Calculated properties

Calculations on intermetallic Hf2Au3 (P4/nmm) (at the lattice parameters of Ti2Au3) with DFT-r2SCAN (remark: without LO-TO splitting) yield a highest-frequency Γ mode without LO–TO splitting of 197 cm-1.

Calculations on La2Ir2Pd (C2/m) with DFT-r2SCAN yield a mean atomic volume of 21.9 Å3/atom.

With DFT-PBEsol, we obtain for In3BN2P2 (P-4m2) (-0.75% biaxial strain in the (001) plane) (remark: without LO-TO splitting) a highest-frequency Γ mode without LO–TO splitting of 640 cm-1.

Calculations on intermetallic ScHfRhZn (P4mm) with DFT-PBEsol yield a ΔE_f of -0.60 eV per atom.

Experimentally, Ti (P63/mmc) has a plasma energy of 2.52 eV (Drude fit by eye to infrared optical constants). Calculations on alpha-Ti (P6_3/mmc) with DFT-PBEsol yield an electronic density of states near the Fermi level (within about 0.2 eV) of 1.128 states/eV per atom, a mean magnitude of the group velocity on the Fermi surface of 2.705 10⁵ m/s, a direction-averaged Drude plasma frequency of 3.930 eV, an ω_p (basal plane) of 3.892 eV, an intraband plasma frequency ω_p (E ∥ c) of 4.004 eV and a mean ρ_0 × λ over crystal directions of 11.46 10⁻¹⁶ Ω m².

With DFT (LDA), we obtain for La2 Na1 O3 S3 Ta1 (Pc) (remark: doubtful: it includes the strain energy of another functional's geometry) a ΔE_f of -2.54 eV per atom.

Calculations on Br1 Pb1 Te1 Tl1 (R3m) with DFT-r2SCAN yield a mean atomic volume of 36.5 Å3/atom.

Calculations on Sc3AlO (P63/mmc) with MACE-MPA-0 (machine-learned potential) yield a ΔE_f of -1.48 eV per atom.

Calculations on titanium carbide (TiC) (Immm) (at the lattice parameters of TiB) with DFT-HSE06 yield an electronic density of states near the Fermi level (within about 0.4 eV) of 0.100 states/eV per atom.

Calculations on intermetallic Sc3Zn2Ga (P-3m1) with DFT-PBEsol (remark: without LO-TO splitting) yield a highest-frequency Γ mode without LO–TO splitting of 239 cm-1.

With r2SCAN+D3(BJ)-ATM, we obtain for calcium bismuth titanium oxide (CaBi2TiO6) (R3) a mean atomic volume of 13.9 Å3/atom.

With vdW-DF-C09, we obtain for cesium bismuth sulfide (CsBiS2) (R-3m) a mean atomic volume of 30.0 Å3/atom.

With DFT-r2SCAN, we obtain for gold indium antimonide (Au3InSb2) (I4/mmm) an a-axis length of 3.983 Å, a cell length c of 17.50 Å, a calculated density of 11.36 g/cm3 and a nearest-neighbor distance averaged over all atoms of 2.782 Å.

Calculations on gold tin bismuth antimonide (Au3Sn6BiSb2) (C2/m) with optB86b-vdW yield an electronic density of states near the Fermi level (within about 0.4 eV) of 0.477 states/eV per atom.

With DFT-PBEsol, we obtain for AgAlO2 (Pna21) a wavenumber of the lowest-lying optical phonon at the Brillouin zone centre (negative if imaginary) of 46.23 cm-1.

Calculations on cobalt silicide (CoSi) (Immm) (under +3.38% shear between [010] and [001]) with DFT-HSE06 yield a wavenumber of the lowest-lying optical phonon at the Brillouin zone centre (negative if imaginary) of 189.3 cm-1.